Task: estimate the HSE06@PBE result for a 2D slab of WS2 in P63/mmc, hexagonal (4-layer slab).
Answer: ionization potential 5.27 eV
Measurements on WS2 (R3m) find an ionisation energy of 5.74 eV (film, 1 layer).

Q: What does DFT (r2SCAN) give for the (010) surface of marcasite-type OsP2 (5.9 Å thick film)?
A: The ionization potential is 5.27 eV.

Q: What does r²SCAN+D3(BJ) give for a 2D slab of AlCl3 in C2/m, monoclinic (2-layer slab)?
A: The ionization potential is 8.18 eV.

Task: estimate the DFT-PBE result for a 2D slab of ordered Ba0.75Ca0.25BiS2F (remark: doubtful).
Answer: ionization potential 5.02 eV

Q: What does DFT (LDA) give for the (100) surface of rutile HfO2 (9.6 Å thick film)?
A: The ionization potential is 8.01 eV.

Q: What does DFT-PBE give for the (100) surface of ordered Hf0.5Ti0.5O2 in I-4m2, tetragonal (7.8 Å thick film)?
A: The ionization potential is 6.86 eV.

Task: estimate the PBEsol+D3(BJ) result for the (11-20) surface of ordered Mg0.5Zn0.5Se in R3m, rhombohedral (6.1 Å thick film).
Answer: ionization potential 5.82 eV

Task: estimate the HSE06@PBE result for a sheet of Si3H.
Answer: ionization potential 4.97 eV

Q: What does vdW-DF give for the (110) surface of Li3As in Fm-3m (10.8 Å film)?
A: The ionization potential is 3.90 eV.

Task: estimate the WC result for the (111) surface of cubic Mg2Ge (11.0 Å thick film).
Answer: ionization potential 3.31 eV

Task: estimate the r²SCAN+D3(BJ) result for a 2D slab of GaS in P-6m2, hexagonal (layer number N = 1).
Answer: ionization potential 6.60 eV
Experiment gives GaS (P63/mmc) an ionisation energy of 6.5 eV (ultraviolet photoemission in ultrahigh vacuum).

Q: What does DFT (LDA) give for the (100) surface of wurtzite-derived ZnSiN2 (5.2 Å thick film)?
A: The ionization potential is 5.66 eV.

Task: estimate the PBE+D3(BJ) result for a sheet of HfNCl in Pmmn (2 layers).
Answer: ionization potential 6.16 eV

Q: What does DFT-PBE give for the (11-20) surface of AuAgI2 in R3m, rhombohedral (4.6 Å thick film)?
A: The ionization potential is 4.92 eV.

Task: estimate the WC result for a 2D slab of BN in P-6m2, hexagonal (3-layer slab).
Answer: ionization potential 5.82 eV

Q: What does DFT (r2SCAN) give for the (10-10) surface of CdZn2Se3 in P63mc, hexagonal (10.6 Å thick film)?
A: The ionization potential is 5.81 eV.

Q: What does DFT (LDA) give for the point defect Se_Te× in a sheet of ordered AlTe0.5Se0.5 (36 atoms per supercell) (remark: doubtful)?
A: The ionization potential is 5.67 eV.

Q: What does WC give for the (110) surface of zinc-blende SiGe in F-43m (9.9 Å film, hydrogen-capped)?
A: The ionization potential is 4.52 eV.

Task: estimate the DFT-PBE result for a 2D slab of PbTiCl3I3 in P3, trigonal (layer number N = 1).
Answer: ionization potential 6.32 eV

Task: estimate the DFT-PBE result for the (100) surface of ordered Ge0.2Si0.8 in C2/m, monoclinic (5.6 Å slab, dangling bonds saturated with H).
Answer: ionization potential 5.13 eV

Q: What does DFT-PBEsol give for the (0001) surface of low quartz (SiO2) (5.5 Å thick film)?
A: The ionization potential is 8.29 eV.
Experimentally, SiO2 (amorphous) has an ionisation energy of 9.4 eV.

Task: estimate the WC result for a 2D slab of MoTe2.
Answer: ionization potential 4.94 eV

Q: What does DFT-PBEsol give for the (11-20) surface of AlInCO in P3m1, trigonal (6.9 Å thick film)?
A: The ionization potential is 4.93 eV.

Task: estimate the DFT-PBE result for the (010) surface of monoclinic Ag2Te (6.8 Å thick film).
Answer: ionization potential 4.82 eV

Task: estimate the HSE06@PBE result for a 2D slab of Pb3SnO4 in Pm, monoclinic (2-layer slab) (remark: doubtful).
Answer: ionization potential 5.67 eV

Q: What does PBE+U give for the (010) surface of Ca3MnO4 in C2/m, monoclinic (6.6 Å thick film)?
A: The ionization potential is 2.11 eV.

Task: estimate the DFT (LDA) result for a 2D slab of ordered Al0.5Ga0.5Te0.5Se0.25S0.25 (remark: doubtful).
Answer: ionization potential 5.18 eV

Task: estimate the revPBE result for the (11-20) surface of In2AlAs3 in P3m1 (8.5 Å film).
Answer: ionization potential 5.00 eV

Q: What does HSE06@PBE give for the (11-20) surface of ordered Mg0.5Zn0.5S0.5Se0.5 in P3m1, trigonal (6.0 Å thick film)?
A: The ionization potential is 6.75 eV.

Q: What does hybrid DFT (HSE06) give for V substituting for Cr in a sheet of GeCrTe3 (25% V)?
A: The ionization potential is 5.34 eV.

Q: What does HSE06@PBE give for the (11-20) surface of Mg2SSe in P3m1 (8.3 Å film)?
A: The ionization potential is 7.05 eV.

Q: What does PW91 give for the (0001) surface of beta-Si3N4 (4.4 Å thick film)?
A: The ionization potential is 5.89 eV.